Q: What does r2SCAN+rVV10 give for Ca2LaSe3 [#71]?
A: The Drude plasma frequency is 3.40 eV, the square root of the mean-square Fermi velocity is 5.95 ×10⁵ m/s, the ρ_0λ product is 26.1 ×10⁻¹⁶ Ω m², the lowest plasma frequency ω_p is 3.27 eV, the maximum plasma energy ħω_p is 3.54 eV and the electrical resistivity times electron mean free path (ρ·λ) for transport along the best axis is 25.4 ×10⁻¹⁶ Ω m².

Task: estimate the r2SCAN+U result for NiPtO4 [#109].
Answer: Drude plasma frequency 2.12 eV, square root of the mean-square Fermi velocity 2.24 ×10⁵ m/s, ρ_0λ product 26.2 ×10⁻¹⁶ Ω m², lowest plasma frequency ω_p 1.60 eV, maximum plasma energy ħω_p 2.34 eV and electrical resistivity times electron mean free path (ρ·λ) for transport along the best axis 21.8 ×10⁻¹⁶ Ω m²

Q: What does r2SCAN+rVV10 give for CuZnCr4Te8 [#216]?
A: The Drude plasma frequency is 2.15 eV, the square root of the mean-square Fermi velocity is 4.35 ×10⁵ m/s, the ρ_0λ product is 47.4 ×10⁻¹⁶ Ω m² and the degree of transport spin polarisation is 26 %.

Task: estimate the r²SCAN result for Ti6Rh5Zn [#12].
Answer: Drude plasma frequency 2.13 eV, square root of the mean-square Fermi velocity 1.90 ×10⁵ m/s, ρ_0λ product 23.0 ×10⁻¹⁶ Ω m², lowest plasma frequency ω_p 1.80 eV, maximum plasma energy ħω_p 2.42 eV and electrical resistivity times electron mean free path (ρ·λ) for transport along the best axis 19.4 ×10⁻¹⁶ Ω m²

Q: What does r²SCAN give for Fe3Ni12Al [#123]?
A: The Drude plasma frequency is 5.07 eV, the square root of the mean-square Fermi velocity is 4.57 ×10⁵ m/s, the ρ_0λ product is 11.2 ×10⁻¹⁶ Ω m², the lowest plasma frequency ω_p is 4.69 eV, the maximum plasma energy ħω_p is 5.26 eV and the electrical resistivity times electron mean free path (ρ·λ) for transport along the best axis is 10.3 ×10⁻¹⁶ Ω m².

Task: estimate the r²SCAN result for Mg3ZrIr4 [#229].
Answer: Drude plasma frequency 5.96 eV, square root of the mean-square Fermi velocity 8.69 ×10⁵ m/s and ρ_0λ product 12.4 ×10⁻¹⁶ Ω m²

Q: What does r²SCAN give for La2Zn7Ga [#115]?
A: The Drude plasma frequency is 4.41 eV, the square root of the mean-square Fermi velocity is 5.09 ×10⁵ m/s, the ρ_0λ product is 14.0 ×10⁻¹⁶ Ω m², the lowest plasma frequency ω_p is 3.44 eV, the maximum plasma energy ħω_p is 4.82 eV and the electrical resistivity times electron mean free path (ρ·λ) for transport along the best axis is 12.0 ×10⁻¹⁶ Ω m².

Q: What does r²SCAN give for SrPtGa2 [#63]?
A: The Drude plasma frequency is 4.54 eV, the square root of the mean-square Fermi velocity is 6.04 ×10⁵ m/s, the ρ_0λ product is 14.8 ×10⁻¹⁶ Ω m², the lowest plasma frequency ω_p is 3.02 eV, the maximum plasma energy ħω_p is 5.15 eV and the electrical resistivity times electron mean free path (ρ·λ) for transport along the best axis is 11.3 ×10⁻¹⁶ Ω m².

Q: What does r²SCAN give for MoPd5Au2 [#139]?
A: The Drude plasma frequency is 3.58 eV, the square root of the mean-square Fermi velocity is 3.50 ×10⁵ m/s, the ρ_0λ product is 15.0 ×10⁻¹⁶ Ω m², the lowest plasma frequency ω_p is 2.74 eV, the maximum plasma energy ħω_p is 3.93 eV and the electrical resistivity times electron mean free path (ρ·λ) for transport along the best axis is 12.7 ×10⁻¹⁶ Ω m².

Q: What does r²SCAN give for CeSi5 [#71]?
A: The Drude plasma frequency is 5.11 eV, the square root of the mean-square Fermi velocity is 5.79 ×10⁵ m/s, the ρ_0λ product is 12.4 ×10⁻¹⁶ Ω m², the lowest plasma frequency ω_p is 3.89 eV, the maximum plasma energy ħω_p is 5.64 eV and the electrical resistivity times electron mean free path (ρ·λ) for transport along the best axis is 10.6 ×10⁻¹⁶ Ω m².

Q: What does r²SCAN give for V2CSb [P63/mmc]?
A: The Drude plasma frequency is 3.45 eV, the square root of the mean-square Fermi velocity is 3.89 ×10⁵ m/s, the ρ_0λ product is 16.8 ×10⁻¹⁶ Ω m², the lowest plasma frequency ω_p is 3.16 eV, the maximum plasma energy ħω_p is 3.59 eV and the electrical resistivity times electron mean free path (ρ·λ) for transport along the best axis is 15.0 ×10⁻¹⁶ Ω m².

Q: What does r²SCAN give for Pd3AuSn [#63]?
A: The Drude plasma frequency is 4.98 eV, the square root of the mean-square Fermi velocity is 6.69 ×10⁵ m/s, the ρ_0λ product is 14.3 ×10⁻¹⁶ Ω m², the lowest plasma frequency ω_p is 4.32 eV, the maximum plasma energy ħω_p is 5.93 eV and the electrical resistivity times electron mean free path (ρ·λ) for transport along the best axis is 10.8 ×10⁻¹⁶ Ω m².

Task: estimate the r²SCAN result for Ca2NiIrN2 [P42/mnm].
Answer: Drude plasma frequency 4.34 eV, square root of the mean-square Fermi velocity 5.60 ×10⁵ m/s, ρ_0λ product 15.2 ×10⁻¹⁶ Ω m², lowest plasma frequency ω_p 1.63 eV, maximum plasma energy ħω_p 5.19 eV and electrical resistivity times electron mean free path (ρ·λ) for transport along the best axis 10.7 ×10⁻¹⁶ Ω m²

Q: What does r2SCAN+rVV10 give for Co5PdTe12 [C2/m]?
A: The Drude plasma frequency is 3.42 eV, the square root of the mean-square Fermi velocity is 5.02 ×10⁵ m/s, the ρ_0λ product is 22.1 ×10⁻¹⁶ Ω m², the lowest plasma frequency ω_p is 1.67 eV, the maximum plasma energy ħω_p is 4.02 eV and the electrical resistivity times electron mean free path (ρ·λ) for transport along the best axis is 16.0 ×10⁻¹⁶ Ω m².

Q: What does r²SCAN give for CoIr2 [#71]?
A: The Drude plasma frequency is 6.60 eV, the square root of the mean-square Fermi velocity is 4.40 ×10⁵ m/s, the ρ_0λ product is 5.47 ×10⁻¹⁶ Ω m², the lowest plasma frequency ω_p is 5.88 eV, the maximum plasma energy ħω_p is 7.37 eV and the electrical resistivity times electron mean free path (ρ·λ) for transport along the best axis is 4.57 ×10⁻¹⁶ Ω m².

Q: What does r²SCAN give for Fe5Co3 [I4/mmm]?
A: The Drude plasma frequency is 5.62 eV, the square root of the mean-square Fermi velocity is 7.80 ×10⁵ m/s, the ρ_0λ product is 14.9 ×10⁻¹⁶ Ω m², the lowest plasma frequency ω_p is 5.48 eV, the maximum plasma energy ħω_p is 5.68 eV and the electrical resistivity times electron mean free path (ρ·λ) for transport along the best axis is 14.4 ×10⁻¹⁶ Ω m².

Q: What does r2SCAN+rVV10 give for CaMnC [#129]?
A: The Drude plasma frequency is 2.30 eV, the square root of the mean-square Fermi velocity is 3.72 ×10⁵ m/s, the ρ_0λ product is 35.6 ×10⁻¹⁶ Ω m², the lowest plasma frequency ω_p is 0.72 eV, the maximum plasma energy ħω_p is 2.77 eV and the electrical resistivity times electron mean free path (ρ·λ) for transport along the best axis is 24.7 ×10⁻¹⁶ Ω m².

Q: What does r2SCAN+rVV10 give for BaNiSb2 [#63]?
A: The Drude plasma frequency is 3.02 eV, the square root of the mean-square Fermi velocity is 4.94 ×10⁵ m/s, the ρ_0λ product is 29.0 ×10⁻¹⁶ Ω m², the lowest plasma frequency ω_p is 2.08 eV, the maximum plasma energy ħω_p is 3.54 eV and the electrical resistivity times electron mean free path (ρ·λ) for transport along the best axis is 21.3 ×10⁻¹⁶ Ω m².

Task: estimate the r2SCAN+rVV10 result for PdTe2 [#36].
Answer: Drude plasma frequency 3.52 eV, square root of the mean-square Fermi velocity 5.28 ×10⁵ m/s, ρ_0λ product 22.7 ×10⁻¹⁶ Ω m², lowest plasma frequency ω_p 3.34 eV, maximum plasma energy ħω_p 3.79 eV and electrical resistivity times electron mean free path (ρ·λ) for transport along the best axis 20.3 ×10⁻¹⁶ Ω m²
Experimentally, PdTe2 (P-3m1) has a plasma energy of 4.5 eV (roughly, in the basal plane, at a low temperature, from the optical conductivity's spectral weight, on a single crystal).

Q: What does r²SCAN give for Ca2AlSn [P21/m]?
A: The Drude plasma frequency is 2.57 eV, the square root of the mean-square Fermi velocity is 4.42 ×10⁵ m/s, the ρ_0λ product is 35.1 ×10⁻¹⁶ Ω m², the lowest plasma frequency ω_p is 1.57 eV, the maximum plasma energy ħω_p is 3.36 eV and the electrical resistivity times electron mean free path (ρ·λ) for transport along the best axis is 22.9 ×10⁻¹⁶ Ω m².

Q: What does r²SCAN give for Ni2Pd8Cu [C2/m]?
A: The Drude plasma frequency is 4.44 eV, the square root of the mean-square Fermi velocity is 3.90 ×10⁵ m/s, the ρ_0λ product is 13.0 ×10⁻¹⁶ Ω m², the lowest plasma frequency ω_p is 4.29 eV, the maximum plasma energy ħω_p is 4.71 eV and the electrical resistivity times electron mean free path (ρ·λ) for transport along the best axis is 12.2 ×10⁻¹⁶ Ω m².

Q: What does r2SCAN+rVV10 give for Sr2Sn2Bi [#65]?
A: The Drude plasma frequency is 3.56 eV, the square root of the mean-square Fermi velocity is 7.53 ×10⁵ m/s, the ρ_0λ product is 31.4 ×10⁻¹⁶ Ω m², the lowest plasma frequency ω_p is 2.58 eV, the maximum plasma energy ħω_p is 4.18 eV and the electrical resistivity times electron mean free path (ρ·λ) for transport along the best axis is 26.4 ×10⁻¹⁶ Ω m².

Task: estimate the r²SCAN result for SmAgAs2 [#129].
Answer: Drude plasma frequency 5.06 eV, square root of the mean-square Fermi velocity 10.6 ×10⁵ m/s, ρ_0λ product 22.8 ×10⁻¹⁶ Ω m², lowest plasma frequency ω_p 1.06 eV, maximum plasma energy ħω_p 6.15 eV and electrical resistivity times electron mean free path (ρ·λ) for transport along the best axis 15.5 ×10⁻¹⁶ Ω m²

Q: What does r²SCAN give for Au6Zn8Sn [#148]?
A: The Drude plasma frequency is 5.14 eV, the square root of the mean-square Fermi velocity is 8.53 ×10⁵ m/s, the ρ_0λ product is 17.1 ×10⁻¹⁶ Ω m², the lowest plasma frequency ω_p is 4.62 eV, the maximum plasma energy ħω_p is 5.38 eV and the electrical resistivity times electron mean free path (ρ·λ) for transport along the best axis is 16.2 ×10⁻¹⁶ Ω m².

Q: What does r2SCAN+rVV10 give for Ba2SrSbN [P4/mmm]?
A: The Drude plasma frequency is 0.37 eV, the square root of the mean-square Fermi velocity is 2.07 ×10⁵ m/s, the ρ_0λ product is 813 ×10⁻¹⁶ Ω m², the lowest plasma frequency ω_p is 0.37 eV, the maximum plasma energy ħω_p is 0.38 eV and the electrical resistivity times electron mean free path (ρ·λ) for transport along the best axis is 777 ×10⁻¹⁶ Ω m².

Task: estimate the r2SCAN+rVV10 result for Y3AuTe2 [#70].
Answer: Drude plasma frequency 1.60 eV, square root of the mean-square Fermi velocity 1.98 ×10⁵ m/s, ρ_0λ product 42.2 ×10⁻¹⁶ Ω m², lowest plasma frequency ω_p 1.41 eV, maximum plasma energy ħω_p 1.71 eV and electrical resistivity times electron mean free path (ρ·λ) for transport along the best axis 38.0 ×10⁻¹⁶ Ω m²

Task: estimate the r²SCAN result for Ni6Rh5Cu [#65].
Answer: Drude plasma frequency 5.00 eV, square root of the mean-square Fermi velocity 3.84 ×10⁵ m/s, ρ_0λ product 9.76 ×10⁻¹⁶ Ω m², lowest plasma frequency ω_p 4.56 eV, maximum plasma energy ħω_p 5.28 eV and electrical resistivity times electron mean free path (ρ·λ) for transport along the best axis 9.02 ×10⁻¹⁶ Ω m²

Q: What does r²SCAN give for HfAsTe [#71]?
A: The Drude plasma frequency is 1.71 eV, the square root of the mean-square Fermi velocity is 4.79 ×10⁵ m/s, the ρ_0λ product is 85.9 ×10⁻¹⁶ Ω m², the lowest plasma frequency ω_p is 1.37 eV, the maximum plasma energy ħω_p is 2.15 eV and the electrical resistivity times electron mean free path (ρ·λ) for transport along the best axis is 60.9 ×10⁻¹⁶ Ω m².

Q: What does r²SCAN give for Ca5Au5Zn2 [#12]?
A: The Drude plasma frequency is 3.88 eV, the square root of the mean-square Fermi velocity is 5.34 ×10⁵ m/s, the ρ_0λ product is 19.1 ×10⁻¹⁶ Ω m², the lowest plasma frequency ω_p is 3.53 eV, the maximum plasma energy ħω_p is 4.05 eV and the electrical resistivity times electron mean free path (ρ·λ) for transport along the best axis is 17.1 ×10⁻¹⁶ Ω m².

Q: What does r²SCAN give for Y2CuGe3 [#69]?
A: The Drude plasma frequency is 3.08 eV, the square root of the mean-square Fermi velocity is 5.20 ×10⁵ m/s, the ρ_0λ product is 28.7 ×10⁻¹⁶ Ω m², the lowest plasma frequency ω_p is 2.85 eV, the maximum plasma energy ħω_p is 3.38 eV and the electrical resistivity times electron mean free path (ρ·λ) for transport along the best axis is 25.3 ×10⁻¹⁶ Ω m².

Q: What does r2SCAN+rVV10 give for CsCu2Mn3Te6 [#12]?
A: The Drude plasma frequency is 2.08 eV, the square root of the mean-square Fermi velocity is 3.40 ×10⁵ m/s, the ρ_0λ product is 43.3 ×10⁻¹⁶ Ω m², the lowest plasma frequency ω_p is 1.60 eV, the maximum plasma energy ħω_p is 2.38 eV and the electrical resistivity times electron mean free path (ρ·λ) for transport along the best axis is 34.4 ×10⁻¹⁶ Ω m².

Q: What does r²SCAN give for Sr3RhCu3 [#12]?
A: The Drude plasma frequency is 2.76 eV, the square root of the mean-square Fermi velocity is 4.38 ×10⁵ m/s, the ρ_0λ product is 31.1 ×10⁻¹⁶ Ω m², the lowest plasma frequency ω_p is 2.34 eV, the maximum plasma energy ħω_p is 3.03 eV and the electrical resistivity times electron mean free path (ρ·λ) for transport along the best axis is 26.9 ×10⁻¹⁶ Ω m².